We ran rVV10 on InCr3O4Cl4 in #25 and found that its cell volume per atom is 17.0 Å³ per atom. When cubic barium titanate in #221 is calculated with MACE-MPA-0 (machine-learned potential), the cell volume per atom is 13.1 Å³ per atom. Measurements on BaTiO3 (Pm-3m) find a volume of 13.14 Å³/atom (298 K, diffraction). We ran GFN1-xTB (tight binding) on In3Ga3Al2N8 in #8 and found that its cell volume per atom is 14.4 Å³ per atom. When Zr2NbCN2 in #8 is calculated with PET-MAD-S 1.6 (machine-learned potential), the cell volume per atom is 12.8 Å³ per atom. When TiHfCN in #166 is calculated with PBEsol, the cell volume per atom is 10.8 Å³ per atom. We ran PBE on YAl3P4 in Cm and found that its cell volume per atom is 23.3 Å³ per atom. When Ba2CaOsO6 in #225 is calculated with PBE, the cell volume per atom is 15.0 Å³ per atom. Experiment gives it a volume of 14.60 Å³/atom (diffraction). We ran MACE-MPA-0 (machine-learned potential) on CdGe3S4 in #160 and found that its cell volume per atom is 22.3 Å³ per atom. When zinc-blende SiGe in F-43m is calculated with GFN1-xTB (tight binding), the cell volume per atom is 23.1 Å³ per atom. We ran MACE-MPA-0 (machine-learned potential) on α-quartz germanium dioxide and found that its cell volume per atom is 14.4 Å³ per atom. Experimentally, it has a volume of 13.54 Å³/atom (298 K, diffraction). When Co4Ni2PtCu5 in #25 is calculated with PBE, the cell volume per atom is 11.9 Å³ per atom. We ran PBEsol on fluorite-type strontium fluoride and found that its cell volume per atom is 16.1 Å³ per atom. As measured, SrF2 (Fm-3m) has a volume of 16.26 Å³/atom (diffraction). We ran MACE-MPA-0+D3(BJ) (machine-learned potential) on SnGeO4 in P21/c and found that its cell volume per atom is 10.9 Å³ per atom. When HfZr3Pt4Ge4 in P-43m is calculated with PET-OMat-S (machine-learned potential), the cell volume per atom is 19.8 Å³ per atom. When CoPdAs in #62 is calculated with PET-OMat-S (machine-learned potential), the cell volume per atom is 13.8 Å³ per atom. When Sc2AlCu in #123 is calculated with r2SCAN, the cell volume per atom is 18.4 Å³ per atom. When TiZr2N3 in P-3m1 is calculated with MACE-MPA-0 (machine-learned potential), the cell volume per atom is 11.4 Å³ per atom. We ran PET-OMat-S (machine-learned potential) on In2ScAlN4 in #8 and found that its cell volume per atom is 14.2 Å³ per atom. When Al2InGaSb4 in #111 is calculated with r2SCAN, the cell volume per atom is 30.7 Å³ per atom. When wurtzite AlAs in P63mc is calculated with PBEsol, the cell volume per atom is 22.9 Å³ per atom. Experimentally, AlAs (F-43m) has a volume of 22.67 Å³/atom (diffraction). We ran PET-MAD-S 1.6 (machine-learned potential) on Al4GaAs2Sb3 in Cm and found that its cell volume per atom is 26.7 Å³ per atom. When Hf2Se3Te in #8 is calculated with PBE+D3(BJ), the cell volume per atom is 25.5 Å³ per atom. When alpha-quartz SiO2 in P3121 is calculated with Tersoff (force field), the cell volume per atom is 13.7 Å³ per atom. Experiment gives SiO2 (P3121) a volume of 12.56 Å³/atom (diffraction). We ran vdW-DF-cx on HfZrTiN3 in #5 and found that its cell volume per atom is 11.1 Å³ per atom. We ran MACE-MPA-0 (machine-learned potential) on chalcopyrite silver indium selenide and found that its cell volume per atom is 29.1 Å³ per atom. In experiments on it, the volume is 27.27 Å³/atom (diffraction). When BaAgAs in P63/mmc is calculated with PET-MAD-S 1.6 (machine-learned potential), the cell volume per atom is 27.8 Å³ per atom. When it is measured, the volume is 27.32 Å³/atom (diffraction). When BaCeO2F2 in #160 is calculated with PBE, the cell volume per atom is 16.8 Å³ per atom. We ran PET-OMAD-S (machine-learned potential) on aluminum phosphate (AlPO4) in #82 and found that its cell volume per atom is 15.8 Å³ per atom. Measurements on AlPO4 (P3121) find a volume of 12.86 Å³/atom (diffraction). We ran r2SCAN on orthorhombic barium metaplumbate and found that its cell volume per atom is 15.8 Å³ per atom. In experiments on BaPbO3 (Imma), the volume is 15.44 Å³/atom (diffraction). We ran r2SCAN on Sc3AlN4 in #221 and found that its cell volume per atom is 10.7 Å³ per atom. When Cd4HgTe5 in #160 is calculated with PBEsol, the cell volume per atom is 34.3 Å³ per atom. When ZnCdGeSiO6 in #146 is calculated with PBE, the cell volume per atom is 10.6 Å³ per atom.